First-principles data

crystal & symmetry & system & theory & mean atomic volume [Å3/atom] & lab value \\
\hline
ZrTi2 & P6/mmm & +1.5% biaxial strain in the (0001) plane & PBEsol & 19.0 & - \\
A15 Cr$_3$Ge & - & -2% biaxial strain in the (001) plane & PBE & 11.7 & - \\
molybdenum diphosphide & C2/m & +2% uniaxial strain along [010] & MACE-MPA-0 (machine-learned potential) & 15.0 & - \\
rock-salt HfN & Fm-3m & - & r2SCAN+rVV10 & 11.4 & volume 11.53 Å³/atom (diffraction) \\